DFT results

Formula & Symmetry & Case & Functional & Remark & Calculated band gap E$_g$ [eV] & expt. \\
\hline
Cu$_2$CsBr$_3$ & No. 63 & - & HSE03 & - & 3.2 & optical gap 3.89 eV (powder, photoluminescence excitation peak at room temperature) \\
WRe3O12 & Pmm2 & +0.8% uniaxial strain along [100] & r²SCAN & - & 0.0 & - \\
SnTi$_3$Y$_4$O$_{14}$ & No. 166 & - & rev-vdW-DF2 & - & 3.0 & - \\
InSb-I & - & - & PBE0 & doubtful: the run may have ended in a false, metastable or unconverged electronic or spin state & 0.0 & band gap 0.17 eV (zinc blende, 300 K, FTIR transmittance) \\
Cu$_3$Co$_3$La$_2$ & No. 47 & - & GGA-PBEsol & - & 0.0 & - \\
Mo$_2$AlKO$_8$ & No. 164 & under biaxial strain of +2.4% in the (0001) plane & rSCAN & - & 4.2 & - \\
HScO$_2$ & No. 205 & lattice parameters set to HInO$_2$ values & GGA-PBE & - & 3.8 & - \\
VInO$_4$ & No. 113 & lattice parameters set to GaVO$_4$ values & PBE0 & - & 2.8 & - \\
WSeTe & P-3m1 & - & GGA-PBE & - & 0.8 & - \\
WSnSe$_4$ & No. 156 & at p = 4 GPa & LDA & - & 0.0 & - \\
PtCo & No. 221 & at p = 6 GPa & GGA-PBE & - & 0.0 & PtCo (phase not stated) at ambient pressure: band gap 0 eV (metallic, no gap) \\
PdCoFe$_2$ & No. 160 & - & GGA-PBE & - & 0.0 & - \\